Computed values

formula & space group & functional & ΔH_f [eV/atom] & observed \\
\hline
Rb2CuVS4 & Fddd, orthorhombic & vdW-DF-cx & -1.08 & - \\
H-phase Ti2AlC & - & DFT (LDA) & -0.76 & - \\
Cs2MgGe3Se8 & P212121 & DFT-PBEsol & -0.70 & - \\
Lu5Ge3 & P63/mcm & DFT-PBEsol & -0.82 & formation enthalpy -745 kJ/mol, or -0.965 eV per atom (give or take 0.023, at 298 K) \\
LaAl & Cmcm, orthorhombic & r2SCAN0 & -0.55 & - \\
BaV2O6·H2O & P212121, orthorhombic & vdW-DF3-opt2 & -2.37 & - \\
EuCd2P2 & P-3m1, trigonal & vdW-DF2 & -0.59 & - \\
skutterudite CeFe4P12 & - & r2SCAN-L & -0.60 & - \\
rock-salt vanadium nitride & - & RPBE & -0.79 & formation enthalpy -217.3 kJ/mol (B1) \\
YNiC2 & Amm2, orthorhombic & DFT (LDA) & -0.44 & - \\
B20 PtAl & P213 & r2SCAN, corrected for spin-orbit coupling & -1.08 & formation enthalpy -199.9 kJ/mol, or -1.036 eV/atom (quoted from the de Boer and Pretorius compilations) \\
BaLa2In2Se7 & Pbam, orthorhombic & revPBE+D3 & -1.49 & - \\